DFT results

VTaN2 in Pmm2, orthorhombic was studied in DFT (PBE), where its formation energy equals -1.1 eV per atom.
Within DFT (PBEsol), ordered Nb0.5Ta0.5Si in Pmm2, orthorhombic (-2% uniaxial strain along [001]) is found to have a volume of 15 Å³ per atom.
LaFeO3 in Pm-3m was studied in DFT (PBEsol), where its density of states within about 0.2 eV of the Fermi level equals 0.460 states/eV per atom, its spin polarisation near the Fermi level equals -60.96 % and its largest spin moment on one atom equals 2.311 μB. Measurements on LaFeO3 (orthorhombic perovskite, Pnma) find an ordered moment of 4.6 μB (for Fe).
Within DFT (PBEsol), InPt2YP in P4/nmm, tetragonal is found to have a volume of 19 Å³ per atom.